Simulation summary

At the SevenNet-0 (machine-learned potential) level, ordered Sn0.25Si0.25Ge0.5 (Pm, monoclinic) (-1.5% biaxial strain parallel to (100)) shows an energy relative to the unstrained cell of 2.342 meV/atom and a mean in-plane stress, positive in tension of -0.997 GPa.
At the r2SCAN+D3(BJ) level, Mg2AsCl (P3m1, trigonal) (+2.4% biaxial strain parallel to (0001)) shows a calculated smallest direct gap of 2.033 eV.
According to PET-OMAD-S (machine-learned potential), a sheet of MgSn2O3 (+1% uniaxial strain along a shortest lattice vector) has an energy relative to the unstrained cell of 0.878 meV/atom and a uniaxial stress, positive in tension of 0.753 N/m.
According to PW91, TiRu (R-3m) has a volume of 15.2 Å³/atom. When TiRu (Pm-3m) is measured, the volume is 14.42 Å³/atom (diffraction).